First-principles data

ordered In0.875Ga0.125Sb (F-43m) was studied in r2SCAN+rVV10, where its calculated band gap equals 0.00 eV.

Within HSE06, sulvanite-type Cu3Te4V is found to have a calculated band gap of 1.15 eV.

Within HSE06, CdMg5O6 (P-3m1) is found to have a calculated band gap of 3.64 eV.

Within r2SCAN+rVV10, NaNi3S3 (P63/m) is found to have a calculated band gap of 0.00 eV.

cinnabar (HgS) (P3121) was studied in HSE06, where its calculated band gap equals 2.21 eV. In the lab, HgS (P3121) shows a band gap of 2.1 eV (cinnabar (alpha), direct).

Sr7In3N2 (Cmmm) was studied in r2SCAN, where its calculated band gap equals 0.00 eV.

BO6Sc3 (Cmc21) was studied in DD-RSH-CAM, where its calculated band gap equals 7.11 eV.

GeNSr (R-3m) was studied in r2SCAN+rVV10, where its calculated band gap equals 0.00 eV.

Within HSE06, O3PdS (P21/m) is found to have a calculated band gap of 2.37 eV.

Within HSE06, CoIrO6Sr3 (R-3c) is found to have a calculated band gap of 1.70 eV.

AsCdPSi (I212121) was studied in DD-r2SCANH with spin-orbit coupling, where its calculated band gap equals 1.91 eV.

Within HSE06, BaLi4P2 (R-3m) is found to have a calculated band gap of 1.35 eV.

Cd2Dy (P6/mmm) was studied in r2SCAN (remark: 4f levels left out), where its calculated band gap equals 0.00 eV.

N4O9Ra3Si6 (P3) was studied in HSE06, where its calculated band gap equals 5.66 eV.

Within HSE06, HfO6Sr4 (R-3c) is found to have a calculated band gap of 5.37 eV.

AlAs3In2 (I-4m2) was studied in HSE06, where its calculated band gap equals 1.05 eV.

Within HSE06, NaCdCl3 (Pnma) is found to have a calculated band gap of 4.52 eV.

perovskite GeMgO3 (Pnma) was studied in HSE06, where its calculated band gap equals 5.08 eV. Experiment gives GeMgO3 (Pbca) an optical gap of 5.68 eV (polycrystal, 295 K, diffuse reflectance).

Within HSE06, AlSiCN (Pmn21) is found to have a calculated band gap of 4.02 eV.

BiGaO3 (Pcca) was studied in HSE06, where its calculated band gap equals 3.08 eV.

Within r2SCAN, Cd7Pt4Sr3 (Immm) is found to have a calculated band gap of 0.00 eV.

Ga3NbO14Si2Sr3 (P321) was studied in G0W0 with spin-orbit coupling, where its calculated band gap equals 6.22 eV.

Within HSE06, GaLiS2 (Pna21) is found to have a calculated band gap of 4.25 eV. In the lab, it shows a band gap of 3.93 eV (300 K, optical absorption).

Within DD-RSH-CAM with spin-orbit coupling, Cu3SbSe3 (P212121) is found to have a calculated band gap of 1.55 eV. In the lab, Cu3SbSe3 (Pnma) shows an optical gap of 0.95 eV (roughly, from a Tauc plot for an indirect gap, at room temperature, by optical absorption, on a powder).